| compound | symmetry | system | measured | theory | remark | ω_max(Γ) [cm⁻¹] |
|---|---|---|---|---|---|---|
| YScCu2Ga2 | P-3m1, No. 164 | P = 6 GPa | - | GGA-PBEsol | without LO-TO splitting | 263 |
| Ba2CoAuN | P4/mmm, No. 123 | - | - | GGA-PBEsol | without LO-TO splitting | 806 |
| Mn2Ge | P63/mmc | - | - | r²SCAN | without LO-TO splitting | 278 |
| rutile GeO2 | P42/mnm | - | highest zone-centre phonon = 873 cm⁻¹ (rutile-type, 300 K, micro-Raman spectroscopy) | HSE12s | without LO-TO splitting | 899 |
| Mg2CdO3 | Pmmm | - | - | GGA-PBEsol | without LO-TO splitting | 583 |
| BaMgB2O5 | C2 | - | - | GGA-PBEsol | without LO-TO splitting | 1357 |
| TaNi5 | P-62m, No. 189 | under uniaxial strain of -3% in the [0001] direction | - | r²SCAN | without LO-TO splitting | 327 |
| B20 NiSi | P213 | +2.4% uniaxial strain along [001] | NiSi (Pnma): highest zone-centre phonon = 398 cm⁻¹ (film, Raman scattering at room temperature) | vdW-DF2 | without LO-TO splitting | 316 |
| AuInS2 | I-42d | on the lattice of AgInS2 | - | PET-OMAD-S (machine-learned potential) | without LO-TO splitting | 293 |
| Pb2STe | Pmn21, No. 31 | - | - | r2SCAN+rVV10 | without LO-TO splitting | 178 |
| NaLiBe2Bi2 | P-3m1, No. 164 | - | - | GGA-PBEsol | without LO-TO splitting | 436 |
| Sc2GeSe | R-3m, No. 166 | under +3.38% shear between [0001] and [1-100] | - | GGA-PBEsol | without LO-TO splitting | 269 |
| SrGaN | P4/nmm, No. 129 | under uniaxial strain of -3% in the [100] direction | - | MACE-MPA-0 (machine-learned potential) | without LO-TO splitting | 610 |
| WIrGe | F-43m, No. 216 | - | - | PET-MAD-S 1.6 (machine-learned potential) | without LO-TO splitting | 218 |
| TeO2 | P42/mbc, No. 135 | - | TeO2 (alpha-TeO2 tetragonal, P41212): highest zone-centre phonon = 784 cm⁻¹ (single crystal, polarized Raman) | r2SCAN+D3(BJ) | without LO-TO splitting | 809 |
| B19 TiPd | - | - | - | PET-OMat-S (machine-learned potential) | without LO-TO splitting | 231 |
| Pt2NiSi6 | P-3m1, No. 164 | - | - | SevenNet-l3i5 (machine-learned potential) | without LO-TO splitting | 324 |
| Cd2HgS2Te | Imm2 | - | - | r²SCAN | without LO-TO splitting | 260 |
| In3GaAs4 | P-4m2 | - | - | r²SCAN | without LO-TO splitting | 247 |
| Ca2InNi2 | Immm, No. 71 | - | - | HSE | without LO-TO splitting | 200 |
| monoclinic NiP2 | - | +1.5% biaxial strain parallel to (010) | - | r²SCAN | without LO-TO splitting | 457 |
| Fe3Zn | P4/mmm, No. 123 | - | - | GGA-PBEsol | doubtful: it relaxed to a cell whose proportions differ from the given one's by over 8%; without LO-TO splitting | 263 |
| Mg2BeSe3 | Cc, No. 9 | using the Mg2BeS3 cell parameters | - | r²SCAN | without LO-TO splitting | 580 |
| Cs2WBr6 | Fm-3m, No. 225 | - | - | GGA-PBEsol | without LO-TO splitting | 210 |